First-principles data

When NiRhO₃ in R3̄, no. 148 is calculated with r2SCAN meta-GGA, the mass per unit volume is 7.04 g cm⁻³, the formation energy ΔEcp relative to the most competing phases is 34 meV/atom, the cohesive energy of the solid is 4.73 eV per atom and the N(EF) is 0.42 per eV per atom.
When BaCaSbAs in P2₁2₁2₁, no. 19 is calculated with r2SCAN meta-GGA, the V/N is 34.7 Å^3/atom.
When KInP₂ in P2₁, no. 4 is calculated with r²SCAN+rVV10, the mass per unit volume is 3.22 g cm⁻³ and the cohesive energy of the solid is 3.13 eV per atom.
We ran r2SCAN meta-GGA on CuCd2InSe4 in I-42m and found that its calculated smallest direct band-gap energy Eg,dir is 0.29 eV. Experiment gives CuCd2InSe4 (alloy, F-43m) a band gap of 1.05 eV.